Computed values

## trigonal Bi2Pt (space group P31m)
DFT-PBE results
DOS near EF (about ±0.2 eV): 0.420 states/eV per atom
structural energy difference relative to the Pa-3 form: 10.61 meV per atom

## YCl (space group R-3m)
PBE+D3(BJ) results
DOS near EF (about ±0.2 eV): 1.606 states/eV per atom
mean magnitude of the group velocity on the Fermi surface: 0.871 10⁵ m/s

## WZrN2 (space group P4/mmm)
DFT-PBEsol results
DOS near EF (about ±0.2 eV): 0.531 states/eV per atom
mean magnitude of the group velocity on the Fermi surface: 6.012 10⁵ m/s

## RuVSi (space group F-43m), at the lattice parameters of VNiSi
PW91 results
DOS near EF (about ±0.2 eV): 1.290 states/eV per atom
mean magnitude of the group velocity on the Fermi surface: 2.660 10⁵ m/s

## Co3Cu (space group P-6m2)
DFT-PBE results
DOS near EF (about ±0.2 eV): 1.017 states/eV per atom
mean magnitude of the group velocity on the Fermi surface: 2.784 10⁵ m/s
spin polarization near the Fermi level: -69.33 %
largest local spin magnetic moment μ_spin: 1.732 Bohr magnetons

## BiSn2Ni3Cu (space group Cm)
DFT (LDA) results
DOS near EF (about ±0.2 eV): 0.509 states/eV per atom

## InBSb2 (space group R3m)
DFT (r2SCAN) results
DOS near EF (about ±0.2 eV): 0.135 states/eV per atom

## RuZnP2 (space group R3m), (0001)-plane biaxial strain: +0.8%
DFT-PBE results
DOS near EF (about ±0.2 eV): 0.741 states/eV per atom
mean magnitude of the group velocity on the Fermi surface: 3.623 10⁵ m/s

## GaIn2Te2Se (space group Immm), under uniaxial strain of +3% in the [010] direction
DFT (r2SCAN) results
DOS near EF (about ±0.2 eV): 0.340 states/eV per atom
E_strained − E_unstrained: 4.203 meV per atom
uniaxial stress (+ tensile, − compressive): 1.569 GPa

## Sn2PbP2 (space group P-4m2)
DFT (LDA) results
remark: doubtful
DOS near EF (about ±0.2 eV): 0.497 states/eV per atom

## SnCdS2 (space group P4/nmm)
rSCAN results
DOS near EF (about ±0.2 eV): 0.195 states/eV per atom

## AlCoW (space group P3112)
BLYP results
DOS near EF (about ±0.2 eV): 0.773 states/eV per atom

## Co6RuW (space group P-6m2)
DFT-PBE results
DOS near EF (about ±0.2 eV): 1.059 states/eV per atom
spin polarization near the Fermi level: 15.74 %
largest local spin magnetic moment μ_spin: 0.839 Bohr magnetons

## Ni5Sc (space group P6/mmm), under uniaxial strain of -0.8% in the [0001] direction
DFT-PBE results
DOS near EF (about ±0.2 eV): 0.981 states/eV per atom
spin polarization near the Fermi level: -28.54 %
largest local spin magnetic moment μ_spin: 0.399 Bohr magnetons
E_strained − E_unstrained: 0.789 meV per atom
uniaxial stress (+ tensile, − compressive): -2.291 GPa

## ZrTiC2 (space group C2/m)
r2SCAN+rVV10 results
DOS near EF (about ±0.2 eV): 0.133 states/eV per atom

## face-centered cubic Au
DFT-PBE results
DOS near EF (about ±0.2 eV): 0.281 states/eV per atom
mean magnitude of the group velocity on the Fermi surface: 13.50 10⁵ m/s
G_Hill: 20.62 GPa
modulus of elasticity (Hill average): 59.07 GPa
C11: 162.2 GPa
C12: 137.9 GPa
lab value: shear modulus = 27.5 GPa, Young's modulus = 79 GPa, C11 = 196 GPa (single crystal), C12 = 157 GPa (single crystal, 298 K, adiabatic)

## PtTaS2Se2 (space group P-3m1), at the lattice parameters of VPtS2Se2
PBE+D3(BJ) results
DOS near EF (about ±0.2 eV): 0.353 states/eV per atom

## NbTa2C3 (space group Immm), shear strain of +3.6% between the [100] and [010] directions
DFT (r2SCAN) results
DOS near EF (about ±0.2 eV): 0.304 states/eV per atom

## CSi5 (space group I-4m2), +1.5% shear strain between [100] and [001]
PBEsol+D3 results
DOS near EF (about ±0.2 eV): 0.058 states/eV per atom

## WVO4 (space group I-4m2)
MS2 results
DOS near EF (about ±0.2 eV): 0.339 states/eV per atom

## CuBa2O2Te (space group P4/mmm), under uniaxial strain of +1% in the [001] direction
rev-vdW-DF2 results
DOS near EF (about ±0.2 eV): 0.379 states/eV per atom
E_strained − E_unstrained: 0.549 meV per atom
uniaxial stress (+ tensile, − compressive): 0.736 GPa

## C11b MoGe2
PBE+SOC results
DOS near EF (about ±0.2 eV): 0.226 states/eV per atom
mean magnitude of the group velocity on the Fermi surface: 3.932 10⁵ m/s

## C15 Co2Zr, non-spin-polarized
rSCAN results
DOS near EF (about ±0.2 eV): 1.252 states/eV per atom

## ordered ReS1.5Se0.5 (space group P3m1)
PBE+D3(BJ) results
DOS near EF (about ±0.2 eV): 0.775 states/eV per atom